Simulation summary

Q: What does MACE-MPA-0 (machine-learned potential) give for GaAlSe3 in Cm?
A: The bulk modulus is 51 GPa.

Task: estimate the PBEsol result for ScBi (scandium monobismuthide) in Fm-3m (lattice fixed to that of ScSb).
Answer: density of states within about 0.2 eV of the Fermi level 0.188 states/eV per atom, mean Fermi velocity 6.799 10⁵ m/s, shear modulus (Hill average) 40.02 GPa, Young's modulus (Hill average) 104.4 GPa, elastic constant C11 207.5 GPa and elastic constant C12 29.49 GPa

Task: estimate the LDA result for Sc2InN3 in P-3m1 (-2% uniaxial strain parallel to [0001]).
Answer: electron effective mass 0.53 m_e

Task: estimate the PET-OMAD-S (machine-learned potential) result for Na2TiMoO6 in R3 ((0001)-plane biaxial strain: -1.5%).
Answer: volume 11.1 Å³/atom

Task: estimate the optB88-vdW result for Sn4Ge7Si in P3m1 ((0001)-plane biaxial strain: +1.6%, cell clamped out of plane).
Answer: density of states within about 0.4 eV of the Fermi level 0.135 states/eV per atom

Q: What does HSE06@PBE give for CdAl2Se2Te2 in C2 ((001)-plane biaxial strain: -1.5%)?
A: The calculated band gap is 2.31 eV.

In experiments on unstrained SiO2 (P3121), the volume is 12.58 Å³/atom (diffraction).
Task: estimate the r2SCAN result for SiO2 (silicon(IV) oxide) in Ima2 ((100)-plane biaxial strain: +0.75%).
Answer: volume 18.0 Å³/atom

Q: What does PBEsol give for Li2CSe3 in P63/mcm?
A: The formation energy is -0.28 eV/atom.

Q: What does LDA give for Rb2MnF4 (dirubidium manganese tetrafluoride) in I4/mmm?
A: The formation energy is -2.80 eV/atom.

In experiments on unstrained AlAs (F-43m), the volume is 22.67 Å³/atom (diffraction).
Task: estimate the LAK result for rocksalt aluminium arsenide ((001)-plane biaxial strain: -1.5%).
Answer: volume 18.0 Å³/atom

Task: estimate the SevenNet-0 (machine-learned potential) result for InAl3P2As2 in Pm ((001)-plane biaxial strain: +2.4%).
Answer: volume 24.1 Å³/atom

Task: estimate the PBE result for WZn3 in Pm-3m.
Answer: density of states within about 0.2 eV of the Fermi level 0.229 states/eV per atom, mean Fermi velocity 5.906 10⁵ m/s, shear modulus (Hill average) 94.59 GPa, Young's modulus (Hill average) 239.2 GPa, elastic constant C11 257.6 GPa and elastic constant C12 125.1 GPa

Q: What does LDA give for CdHgSSe in R3m?
A: The lowest optical phonon at the zone centre (negative if imaginary) is 28.48 cm⁻¹.

Q: What does rVV10 give for AlBNSb in P-6m2?
A: The formation energy is 0.31 eV/atom.

Q: What does PBE+D3(BJ) give for W2Mo2SeTe7 in Pm (+2% biaxial strain in the (001) plane, other dimensions held)?
A: The density of states within about 0.4 eV of the Fermi level is 0.341 states/eV per atom, the energy relative to the unstrained cell is 11.04 meV/atom and the mean in-plane stress, positive in tension is 3.502 GPa.

Q: What does rSCAN give for Ba3Sc2O6 in I4/mmm (remark: doubtful: it includes the strain energy of another functional's geometry)?
A: The formation energy is -3.32 eV/atom.

Q: What does PBE give for ScY3O6 in P-3m1?
A: The electron effective mass is 0.50 m_e.

Task: estimate the LDA result for GeMgSeTe in P4/mmm.
Answer: formation energy -0.59 eV/atom

Task: estimate the r2SCAN result for a 2D sheet of GaSe (gallium monoselenide).
Answer: electron affinity 3.59 eV

Task: estimate the PBE result for Al3As2Sb in P3m1 ((11-20)-plane biaxial strain: -1.5%).
Answer: calculated smallest direct gap 0.586 eV

Q: What does PBE+D3(BJ) give for SnSSe in C2/m?
A: The shear modulus (Hill average) is 20.83 GPa and the Young's modulus (Hill average) is 51.89 GPa.

Q: What does LAK give for CsSrBr3 in Pnma?
A: The hole mass (harmonic mean over directions) is 1.433 m_e.

Q: What does PBE give for TaCoCu in Cmcm (applied [001]–[010] shear of +3%)?
A: The density of states within about 0.4 eV of the Fermi level is 1.150 states/eV per atom, the spin polarisation near the Fermi level is -3.16 % and the largest spin moment on one atom is 0.973 μB.

When unstrained MnFeCoNi (fcc, Fm-3m) is measured, the saturation moment per atom is 0.19 μB (as-cast, not at 0 K).
Q: What does r2SCAN+rVV10 give for MnFeCoNi in Pmm2 ((001)-plane biaxial strain: -0.8%)?
A: The magnetic moment is 2.07 μB/atom.